Simulation summary

TiFe$_5$Si$_2$ (R$\bar{3}$m); r²SCAN+rVV10; enthalpy of formation: -0.3 eV atom⁻¹
Cs$_3$NbSe$_4$ (I$\bar{4}$3m); DFT-PBE; enthalpy of formation: -1.1 eV atom⁻¹
ordered KCd$_{0.5}$Zn$_{0.5}$P (Ibam); r²SCAN+rVV10; cell volume per atom: 24 A^3/atom
Ba$_3$P$_4$O$_{13}$ (barium tetraphosphate) (P1); DFT-r2SCAN; cell volume per atom: 16 A^3/atom [measured: Ba3P4O13 (P-1): volume = 15.02 Å³/atom (293 K, diffraction)]